First-principles data

AlGaSe₅ in I4̄, #82, at p = 1 GPa | r2SCAN+D3(BJ)-ATM | static dielectric constant ε0: 21.5
CoPtH6 in R-3 | r2SCAN meta-GGA | density of states within about 0.2 eV of the Fermi energy: 0.073 states/eV per atom | spin polarisation in the vicinity of the Fermi level: 99.93 % | largest local spin magnetic moment μ_spin: 0.906 μ_B
rocksalt cadmium sulfide, (111) plane strained biaxially by +2% | HSE06 hybrid DFT | calculated min. direct gap: 2.406 eV [experiment: unstrained CdS (wurtzite, P63mc): band gap 2.42 eV (at Γ)]
LaPd₂Au₄ in I4/mmm, #139, constrained to the SrPd₂Au₄ lattice | r2SCAN+SOC | calculated band gap: 0.00 eV
Sc3TiN4 in Cmmm | r2SCAN meta-GGA | E_form: -2.14 eV/atom
Ti₃MoSi₂ in Fmm2, #42 | DFT (PBEsol) | lowest optical phonon frequency at Γ (imaginary shown as negative): 163.7 cm-1 | electron-phonon coupling constant λ: 0.417 | electron mean free path λ (300 K): 3.546 nm
Ba₃Ti₂S₇ in I4/mmm, #139, at p = 2 GPa | HISS (remark: doubtful) | calculated band gap: 0.91 eV
Ba₂NaIn in Fm3̄m, #225 | HSE06 hybrid DFT | calculated band gap: 0.00 eV
VMn₃Sn₂C₂ in P3m1, #156 | optPBE-vdW | magnetic moment per atom: 0.74 μB/atom
gallium vanadate in Cmcm, #63 | r2SCAN+D3(BJ)-ATM (remark: doubtful) | effective mass of electrons: 3.41 m0
calcium orthostannate in Pbam, #55, (001) plane strained biaxially by -1.5% | HISS | average volume per atom: 12.6 Å³ per atom [experiment: unstrained Ca2SnO4 (Pbam): volume 13.02 Å³/atom (diffraction)]
ZnPSeS₂ in C2/m, #12 | DD-PBE0 | calculated band gap: 2.86 eV
YbHgSn in P6₃mc, #186, (0001) plane strained biaxially by -2% | WC (remark: doubtful) | density of states within about 0.2 eV of the Fermi energy: 0.517 states/eV per atom
SrLaPt2Ga2 in P-3m1 | AM05 | E_form: -0.86 eV/atom
rubidium hydrosulfide in Cmc2₁, #36, at p = 3 GPa | r2SCAN meta-GGA | static dielectric constant ε0: 5.6
RbLiCd₃O₄ in Cm, #8 | r2SCAN meta-GGA | calculated min. direct gap: 1.215 eV
HfV₂N₃ in P6̄m2, #187 | r2SCAN meta-GGA | electron-phonon resistivity at 300 K: 44.3 μΩ cm
Cu₂HgIn₂Se₃S₂ in Cm, #8 | r2SCAN meta-GGA | average volume per atom: 24.0 Å³ per atom
Y₂CuAl₃ in Cm, #8 | r2SCAN meta-GGA | average volume per atom: 20.3 Å³ per atom
TaWVC₃ in R3, #146 | HSE12s | average volume per atom: 10.2 Å³ per atom
CaMg3Bi2N6 in P1 | DFT (PBEsol) (remark: doubtful) | mean electronic dielectric constant ε∞: 7.660 | long-wavelength refractive index n∞ averaged over polarisation directions: 2.768
Zr2Se3Te in P-6m2, on the lattice of Nb2Se3Te | rMS-RPBEl | calculated band gap: 0.00 eV
CaNiSi₂ in R3m, #160 | HSE06 hybrid DFT | average volume per atom: 17.8 Å³ per atom
Zr₂Te in P6₃/mmc, #194, constrained to the Zr₂Se lattice | DFT-LDA | density of states within about 0.2 eV of the Fermi energy: 0.421 states/eV per atom
ZrAgZn₂ in P4/mmm, #123 | vdW-DF-cx | density of states within about 0.2 eV of the Fermi energy: 0.730 states/eV per atom
ordered CuHgScTe₀.₅S₂.₅ in P1, #1 | PET-OMAD-S (machine-learned potential) | average volume per atom: 23.0 Å³ per atom
CaPd₂Zn₂ in I4/mmm, #139 | PET-OMat-S (machine-learned potential) | shear modulus (VRH average): 16.40 GPa | polycrystalline Young's modulus (Hill): 45.81 GPa | elastic stiffness c11: 83.46 GPa | elastic stiffness c12: 59.41 GPa | elastic stiffness c13: 73.43 GPa | elastic stiffness c33: 112.8 GPa
barium orthogermanate in Fddd, #70 | SevenNet-l3i5 (machine-learned potential) | bulk modulus B: 67 GPa
KInO₂ in R3̄m, #166 | DFT (PBEsol) (remark: without LO-TO splitting) | ω_max(Γ): 467 cm-1
magnesium orthosilicate in Cmc2₁, #36, (001) plane strained biaxially by -1.2% | HSE12 | calculated band gap: 7.48 eV [experiment: unstrained Mg2SiO4 (forsterite, Pnma): band gap 7.8 eV]
VB₂F₈ in C2/m, #12 | HSE06+D3(BJ) | largest local spin magnetic moment μ_spin: 2.470 μ_B
MoAl₂ in Cmmm, #65 | WC | density of states within about 0.2 eV of the Fermi energy: 0.702 states/eV per atom